{"compound": "B2 CoGa", "space_group": "No. 221", "system": "Ga-site Ru, 1 out of 16", "method": "r²SCAN+rVV10", "remark": "doubtful: it includes the strain energy of another functional's geometry", "substitution energy [eV]": 0.2}
{"compound": "α-sodium metavanadate", "system": "(001) surface, 5.5 Å thin film", "method": "MACE-MPA-0 (machine-learned potential)", "surface energy γ [J m⁻²]": 0.4}
{"compound": "zinc-blende CdTe", "space_group": "F-43m", "system": "Ga substituting for Cd, 1 in 16", "method": "PET-OMat-S (machine-learned potential)", "substitution energy [eV]": 0.6}
{"compound": "ZrCrCN", "space_group": "No. 156", "system": "(112̄0) surface, 4.5 Å thin film", "method": "PET-OMat-S (machine-learned potential)", "surface energy γ [J m⁻²]": 1.6}
{"compound": "VPtNi", "space_group": "No. 44", "system": "(100) surface, 5.3 Å thin film", "method": "PET-OMat-S (machine-learned potential)", "surface energy γ [J m⁻²]": 2.4}
{"compound": "HgZn₅S₅Te", "space_group": "No. 156", "system": "neutral S vacancy (site 1 of 5), 36-atom supercell, elemental reference states", "method": "GGA-PBE", "E_form [eV]": 3.6}
{"compound": "In3P2As", "space_group": "I4/mmm", "system": "Pb substituting for In (next to 4 As and 2 P), 16.7% Pb", "method": "WC", "mean density of states in a window of roughly ±0.4 eV centred on E_F [states/eV per atom]": 0.497}
{"compound": "Cd₂SeTe", "space_group": "No. 160", "system": "(112̄0) surface, 4.5 Å thin film", "method": "vdW-DF", "electron affinity (EA) [eV]": 3.7}
{"compound": "lead bromide (PbBr₂)", "space_group": "No. 136", "measured": "PbBr2 (Pnma): formation enthalpy -66.24 kcal/mol (298 K)", "method": "GGA-PBEsol", "E_f [eV/atom]": -1.0}
{"compound": "GeSi₃C₃Sn", "space_group": "No. 160", "system": "(112̄0) surface, 6.7 Å thin film", "method": "r²SCAN", "electron affinity (EA) [eV]": 4.3}
{"compound": "W4SSe7", "space_group": "P3m1", "system": "Br substituting for Se (site 2 of 7), 1 in 21", "method": "PBE+D3(BJ)", "lattice parameter a [Å]": 3.257, "lattice parameter c [Å]": 25.45, "mean dopant–neighbour distance over the 3 closest atoms [Å]": 2.626, "atomic volume change ΔΩ/Ω_0 [%]": -0.285}
{"compound": "wurtzite AlAs", "space_group": "P63mc", "measured": "AlAs (phase not stated): density 3760 kg/m³ (4 K)", "method": "GGA-PBEsol", "ρ_calc [g/cc]": 3.686, "average distance between Al and its 4 nearest neighbours [Å]": 2.461}
{"compound": "hafnium titanate (HfTiO₄)", "space_group": "No. 11", "method": "PET-MAD-S 1.6 (machine-learned potential)", "volume [Å^3/atom]": 11}
{"compound": "Bi₂Sb₂Se₃Te₃", "space_group": "No. 12", "system": "(010) surface, 4.2 Å thin film", "method": "GGA-PBEsol", "valence band maximum below the vacuum level [eV]": 4.8}
{"compound": "ZrTaCN", "space_group": "No. 156", "method": "MACE-MPA-0 (machine-learned potential)", "C44 [GPa]": 123.1, "Hill-averaged Poisson ratio": 0.271, "isotropic aggregate V_P [km/s]": 6.778, "isotropic aggregate V_S [km/s]": 3.799, "Debye temperature derived from elastic moduli [K]": 554.1}
{"compound": "SnSi₂Ge₃", "space_group": "No. 119", "system": "(100) surface, 8.1-Å-thick slab passivated with hydrogen", "method": "LDA", "calculated energy gap [eV]": 0.9}
{"compound": "cesium hexafluorosilicate (Cs₂SiF₆)", "space_group": "No. 225", "method": "r²SCAN", "calculated largest gap near E_F [eV]": 8.131, "calculated highest occupied to lowest unoccupied eigenvalue gap [eV]": 8.131}
{"compound": "Al₄In₇GaN₁₂", "space_group": "No. 156", "method": "LDA", "calculated largest gap near E_F [eV]": 0.540, "calculated highest occupied to lowest unoccupied eigenvalue gap [eV]": 0.540}
{"compound": "B1 cesium iodide", "system": "(110) surface, 8.3 Å thin film", "measured": "CsI (Pm-3m): electron affinity 0.1 eV", "method": "HSE06@PBE", "electron affinity (EA) [eV]": 1.5}
{"compound": "rhombohedral perovskite BiAlO₃", "system": "(112̄0) surface, 5.4 Å thin film", "method": "optB88-vdW", "electron affinity (EA) [eV]": 2.2}
{"compound": "ZrCoBi", "space_group": "F-43m", "method": "r²SCAN", "volume [Å^3/atom]": 20}
{"compound": "NiAs-type PtSb", "measured": "formation enthalpy -105 kJ/mol, or -0.545 eV/atom (298.15 K, direct synthesis calorimetry)", "method": "AM05", "remark": "doubtful: it includes the strain energy of another functional's geometry", "E_f [eV/atom]": -0.4}
{"compound": "MgZnCdO₃", "space_group": "No. 8", "method": "SevenNet-l3i5 (machine-learned potential)", "E_f [eV/atom]": -1.7}
{"compound": "AgAl₃", "space_group": "No. 12", "system": "(001) surface, 4.8 Å thin film", "method": "LDA", "remark": "doubtful: it includes the strain energy of another functional's geometry", "surface energy γ [J m⁻²]": 0.9}
{"compound": "Hf₂O₂STe", "space_group": "No. 4", "method": "LDA", "E_f [eV/atom]": -2.5}
{"compound": "Cu₂CdTiS₄", "space_group": "No. 121", "method": "HSE06+D3(BJ)", "calculated energy gap [eV]": 1.8}
{"compound": "Ba₂LaNbO₆", "space_group": "No. 12", "system": "(010) surface, 9.1 Å thin film", "method": "GGA-PBEsol", "average nearest-neighbor distance [Å]": 2.148, "film thickness measured between the outermost atomic centers [Å]": 8.522, "shortest interatomic distance [Å]": 1.839}
{"compound": "Nb₂Mo₂Se₃S₃", "space_group": "No. 6", "method": "WC", "mean density of states in a window of roughly ±0.4 eV centred on E_F [states/eV per atom]": 0.417}
{"compound": "L12 VPt₃", "measured": "a = 3.87 Å (diffraction)", "method": "GGA-PBE", "lattice parameter a [Å]": 3.919, "ρ_calc [g/cc]": 17.55, "average nearest-neighbor distance [Å]": 2.771, "shortest interatomic distance [Å]": 2.771}
{"compound": "GeSi5N8", "space_group": "I-4", "system": "neutral Si vacancy (site 2 of 2), 28-atom cell, from the pure elements", "method": "LDA", "E_form [eV]": 11.1}
{"compound": "SnGeSi6", "space_group": "Amm2", "method": "GGA-PBE", "energy of mixing ΔE_mix (reference states: GeSi₃ and SnSi₃, both in space group Cmcm) [meV/atom]": -7.250}
{"compound": "W₃S₄Se₂", "space_group": "No. 8", "system": "neutral W vacancy (next to 5 S and 1 Se), 27-atom supercell, elemental reference states", "method": "GGA-PBE", "remark": "doubtful: it includes the strain energy of another functional's geometry", "E_form [eV]": 6.1}